Computed values

At the r2SCAN level, AgNd₄LiO₈ in Cmmm shows a V/N of 13.9 Å³ per atom. At the PBEsol level, CuGd₃O₆ in P-1 shows a G of 56 GPa and an E of 148 GPa. According to HSE06, In₂Zn₅Te₈ in C2 has a calculated energy gap of 1.72 eV. At the r2SCAN level, ordered PdSe₀.₅S₀.₅ in P4₂ shows a formation enthalpy of -0.41 eV/atom. According to HSE06, with r2SCAN's spin-orbit correction, MgIn2S4 in Fd-3m has a calculated band gap energy Eg of the photodiode material of 2.74 eV. According to r2SCAN's bands fitted to HSE06's (with spin-orbit coupling), InSb₃Te₆ in P2₁/m has an Eg used (HSE06+SOC) of 0.31 eV. According to r2SCAN+rVV10, La₇GeP₅ in Cmcm has a mass density of 5.29 g cm⁻³, an E_compound − E_competing phases of -5 meV atom⁻¹, a cohesive energy of the solid of 5.54 eV/atom and a total density of states (TDOS) at EF of 0.24 per eV per atom. At the r2SCAN with the gap of HSE06, with independent particles level, Ti₂Al₂BaO₈ in P-3 shows a highest principal refractive index n_max (λ → ∞) of 1.73 and a Wemple–DiDomenico oscillator energy of 10.1 eV. According to HSE06, Li₂KAs in Pmmn has a calculated energy gap of 1.44 eV. At the a fit to the RPA's screening (on r2SCAN's bands) level, Al₉Si₂O₁₉B in Cm shows a range-separation parameter of the model dielectric function of 1.42 Å⁻¹. According to r2SCAN+U, Ti₃Mg₂O₈ in P6₃mc has a mass density of 3.74 g cm⁻³ and an E_compound − E_competing phases of 46 meV atom⁻¹. At the r2SCAN level, Sc2GaP in Cmcm shows a magnetic moment of 0.00 μB/atom. According to r2SCAN+rVV10, ordered ZrSe₁.₅S₀.₅ in Pm has a bulk modulus of 35 GPa. According to r2SCAN+rVV10, ZnBe₃Ta₂ in R-3m has a mass density of 10.34 g cm⁻³, an E_compound − E_competing phases of 37 meV atom⁻¹, a cohesive energy of the solid of 5.19 eV/atom and a total density of states (TDOS) at EF of 0.35 per eV per atom. At the r2SCAN level, GaFe₈ in I4/mmm shows a largest atomic magnetic moment of 2.78 μB, a magnetization of 2.26 T, an absolute value of the spin polarization at EF of 41 % and an energy of the lowest non-ferromagnetic order relative to the ferromagnetic state of 219 meV per magnetic atom. When LaSn3 (Pm-3m) is measured, the Young's modulus is 64 GPa (nanoindentation). At the r2SCAN+rVV10 level, L12 LaSn3 in Pm-3m shows a G of 30 GPa and an E of 78 GPa.